Calculated properties

HgBi2 (P-3m1, No. 164) by r2SCAN+rVV10 => volume per atom 32 Å³/atom
Hf4NH5 (R3m, No. 160) by r2SCAN meta-GGA => volume per atom 10 Å³/atom
beta-copper divanadate (C2/c, No. 15) by r2SCAN+U => volume per atom 13 Å³/atom; vs observed: volume = 13.30 Å³/atom (diffraction)
Pd2Ag11Zn7 (P4/mmm, No. 123) by GGA-PBEsol => volume per atom 15 Å³/atom
AgTi6Nb3O20 (C2) by HSE06 hybrid DFT => volume per atom 12 Å³/atom
Ta2Fe2SnTe (P-4m2, No. 115) by r2SCAN+rVV10 => volume per atom 17 Å³/atom
Si2P2S (Cmc2_1, No. 36) by r2SCAN+rVV10 => volume per atom 20 Å³/atom
half-Heusler ScPtSb by HSE06 hybrid DFT => volume per atom 21 Å³/atom
Cu2PaTe3 (Cmcm, No. 63) by vdW-DF-cx => volume per atom 25 Å³/atom
CuAg2Ge2Si3P6 (I-42m, No. 121) by r2SCAN meta-GGA => volume per atom 18 Å³/atom
GeV3O9 (Cc, No. 9) by r2SCAN+U => volume per atom 15 Å³/atom
CaY2Bi2Te3 (P4/nmm, No. 129) by r2SCAN+rVV10 => volume per atom 30 Å³/atom
Sc3P2S (P-3m1, No. 164) by r2SCAN meta-GGA => volume per atom 18 Å³/atom
scandium sesquioxide (R-3c, No. 167) by HSE06 hybrid DFT => volume per atom 12 Å³/atom; vs observed: Sc2O3 (Ia-3): volume = 11.80 Å³/atom (diffraction)
CoBe5 (F-43m, No. 216) by OFR2 => volume per atom 8 Å³/atom
Ti3Ru3AsP2 (P-62m, No. 189) by r2SCAN+rVV10 => volume per atom 14 Å³/atom
Sn6Ge7Te10S3 (R3, No. 146) by r2SCAN+rVV10 => volume per atom 28 Å³/atom
LaNb2O6 (Pmma, No. 51) by r2SCAN meta-GGA => volume per atom 14 Å³/atom
Po5Te4I (R-3m) by r2SCAN+rVV10 => volume per atom 35 Å³/atom
Ti2Ta3V3O16 (P1) by r2SCAN meta-GGA => volume per atom 11 Å³/atom
Cs3RbPb2Si2 (P-42c) by HSE06 hybrid DFT => volume per atom 45 Å³/atom
InAsTe2 (R-3m, No. 166) by HSEsol => volume per atom 28 Å³/atom
RbNbSe3 (P2_12_12_1, No. 19) by r2SCAN+rVV10 => volume per atom 28 Å³/atom
Hg2CdZnS4 (I-42m, No. 121) by r2SCAN+rVV10 => volume per atom 24 Å³/atom